First-principles data

With PET-MAD-S 1.6 (machine-learned potential), we obtain for Mg2Cu (space group P6222) (+1% uniaxial strain along [1-100]) an atomic volume of 17.8 Å³/atom. Experiment gives unstrained Mg2Cu (Fddd) a volume of 18.22 Å³/atom (diffraction).
Calculations on ordered BaHf0.5Ti0.5O3 (space group Fm-3m) with PBE yield a frequency of the lowest Γ-point optical mode (negative values denote imaginary frequencies) of 114.3 cm-1, a ⟨ε∞⟩ of 5.494, a zero-frequency electronic refractive index (directional average) of 2.344 and a double refraction (ne − no) of 0.000.
Calculations on α-NaS (space group P-62m) with PBE+D3 yield an atomic volume of 22.2 Å³/atom. Measurements on NaS (R-3m) find a volume of 26.23 Å³/atom (diffraction).
Calculations on In4GaAlAs6 (space group P3m1) with SCAN (remark: doubtful: it includes the strain energy of another functional's geometry) yield a formation energy of -0.36 eV per atom.
With r2SCAN, we obtain for Sn2Zr2CGe3 (space group R3m) a formation energy of 0.17 eV per atom.
With PBE+U, we obtain for Na14Mn2O9 (space group P-3) a formation energy of -1.56 eV per atom.
Calculations on ZrV (space group Cmmm) with PBE (remark: not the ground state) yield a formation energy of 0.30 eV per atom.
Calculations on Y3GaP4 (space group Pm-3m) (on the lattice of Y3InP4) with r2SCAN yield a ⟨dNN⟩ of 2.833 Å and an average of the 6 shortest interatomic distances from the Ga site of 2.833 Å.
With optB88-vdW, we obtain for yttrium tantalate (YTaO4) (space group P-4m2) an atomic volume of 11.5 Å³/atom. Experiment gives YTaO4 (P2/c) a volume of 12.25 Å³/atom (diffraction).
Calculations on cubic lead zirconate (space group Pm-3m) with r2SCAN (remark: doubtful) yield a hole effective mass (harmonic mean over directions) of 1.585 mₑ.
Calculations on rocksalt magnesium selenide (space group Fm-3m) with r²SCAN+D3(BJ)-ATM yield an atomic volume of 20.2 Å³/atom.
Calculations on Ga3As2Sb (space group C222) with PBEsol yield a formation energy of -0.23 eV per atom.
Calculations on WZrS2Te2 (space group P-6m2) with PBE (remark: doubtful: it includes the strain energy of another functional's geometry) yield a formation energy of -0.68 eV per atom.
Calculations on Pb5SnS4Se2 (space group C2/m) (-1.5% uniaxial strain along [010]) with r2SCAN yield a hole effective mass (harmonic mean over directions) of 0.140 mₑ.
With PET-OMAD-S (machine-learned potential), we obtain for Ti3Ta2Al11 (space group P4mm) a frequency of the lowest Γ-point optical mode (negative values denote imaginary frequencies) of 74.22 cm-1.
Calculations on ordered Hf0.5Ti0.5SiO4 (space group I-4m2) with LDA yield a theoretical bandgap of 2.48 eV.
Calculations on Ga3Al2N3As2 (space group R3m) with MACE-MPA-0 (machine-learned potential) yield a formation energy of -0.37 eV per atom.
Calculations on CdCrO3 (space group Pnma) with PBE+U yield a cell length a of 13.59 Å, a lattice constant b of 3.816 Å and a c-axis lattice parameter of 5.277 Å.
With PBE, we obtain for NiTaO4 (space group Cmmm) an atomic volume of 11.0 Å³/atom.
With PBEsol, we obtain for SrTiGeO5 (space group P21/c) a cell length a of 6.789 Å, a lattice constant b of 9.048 Å, a c-axis lattice parameter of 7.222 Å, a mass density of 4.707 g/cm³, a ⟨dNN⟩ of 1.860 Å and a β angle of the conventional unit cell of 113.6 deg. In experiments on it, a = 6.785 Å (298 K, powder X-ray diffraction, on the paper's own axes).
Calculations on Ag5CuSn6 (space group P-3m1) (-1.5% biaxial strain in the (0001) plane, other dimensions held) with CHGNet 0.3.0 (machine-learned potential) yield an energy relative to the unstrained structure of 4.100 meV/atom and an avg. in-plane stress (+ = tension) of -1.859 GPa.
Calculations on FePtNi6 (space group Cmcm) with PBEsol yield an electronic density of states near the Fermi level (within about 0.4 eV) of 1.169 states/eV per atom, a spin polarisation near the Fermi level of -52.15 % and a maximum local spin moment of 2.860 μB.
With PET-OMat-S (machine-learned potential), we obtain for Fe2Pt3Ni3 (space group P4mm) an atomic volume of 13.0 Å³/atom.
Calculations on Cu2NF (space group P-4m2) (at 10 GPa) with WC yield an electronic density of states near the Fermi level (within about 0.2 eV) of 0.305 states/eV per atom and an avg. Fermi velocity vF of 3.645 10⁵ m/s.